First-principles data

formula & symmetry & theory & volume [Å³/atom] & observed \\
\hline
Cu$_{8}$Cs$_{3}$Se$_{6}$ & C2/m, #12 & GGA-PBE & 23 & volume 22.98 Å³/atom (diffraction) \\